Calculations on orthorhombic CdInSbTe in Pmn2<sub>1</sub> (temperature: 300) with hybrid DFT (HSE06) yield a lattice thermal conductivity along the c axis at 300 K (BTE, HSE06) of 5.75 W/(m·K) and a Δκ<sub>L</sub>/κ<sub>L</sub> from natural to isotopically pure composition (HSE06, 300 K) of 0.75 %.
In experiments on MgSiN2 (Pna21), the thermal conductivity is 21.9 W/(m K) (ceramic). Calculations on orthorhombic MgSiN2 in Pna21 (temperature: 300, grain: 1000) with hybrid DFT (HSE06) yield a lattice thermal conductivity along the c axis at 300 K (BTE, HSE06) of 60.79 W/(m·K).
In the lab, ZnTe (F-43m) shows a thermal conductivity of 18 W/(m K) (300 K). Calculations on zinc telluride (temperature: 300) with hybrid DFT (HSE06) yield a lattice thermal conductivity along the c axis at 300 K (BTE, HSE06) of 17.38 W/(m·K).
With hybrid DFT (HSE06), we obtain for tetragonal Sn<sub>2</sub>GeO<sub>6</sub> in P4<sub>2</sub>/mnm (temperature: 300) a lattice thermal conductivity along the c axis at 300 K (BTE, HSE06) of 33.43 W/(m·K).